DFT results

crystal & space group & system & functional & remark & result & observed \\
\hline
N₃Nb₂Ta & Cm & Mo_Nb center (site 1 of 4), sublattice concentration 1/12 & DFT-r2SCAN & - & energy of substitution 1.9 eV & - \\
SiSn & I4̄m2 & - & GFN1-xTB (tight binding) & - & V/N 19 Å³ per atom & - \\
wurtzite AlN & P6₃mc & C_N center, sublattice concentration 1/18 & DFT (LDA) & - & energy of substitution 5.7 eV & - \\
IrO₄Rh & Cmmm & - & DFT-PBEsol & - & lattice parameter a 6.308 angstrom; cell length b 6.354 angstrom; cell parameter along the c axis 3.124 angstrom; ρ 9.524 g/cc; nearest-neighbor distance averaged over all atoms 1.948 angstrom; minimum distance between any two atoms 1.934 angstrom & - \\
GeMgO₆SnZn & R3 & Al_Zn center, sublattice concentration 1/4 & AM05 & doubtful: it includes the strain energy of another functional's geometry & energy of substitution -1.8 eV & - \\
Al₂Ga₅In₃Sb₁₀ & Pm & - & DFT-PBE & - & V/N 32 Å³ per atom & - \\
orthorhombic SbZn & - & - & DFT-PBEsol & - & V/N 24 Å³ per atom & volume = 24.41 Å³/atom (diffraction) \\
NbO₈ScTaY & P2 & - & MACE-MPA-0 (machine-learned potential) & - & Debye temperature (elastic) 405.4 K & - \\
In₂Sn & C2/m & - & revPBE & - & computed band gap 0.0 eV & - \\
orthorhombic Ca2Si & Pnma & neutral Ca vacancy (3-fold site), 24-atom cell, Ca-rich & DFT-PBEsol & doubtful & formation energy 2.7 eV & - \\
AlGaN₂ & P3m1 & V_Ga⁰ center, 36 atoms/cell & DFT-PBE & - & average outward displacement of the defect's nearest neighbors 0.164 angstrom; maximum change in position of a host atom 0.198 angstrom & - \\
Ni₃Pt & C2/m & (100) face, 12.7 Å thick & DFT-PBE & - & density of states within about 0.2 eV of the Fermi energy 1.661 states/eV per atom; DOS spin polarization near EF -77.20 %; highest spin moment of any atom 0.784 μ_B & - \\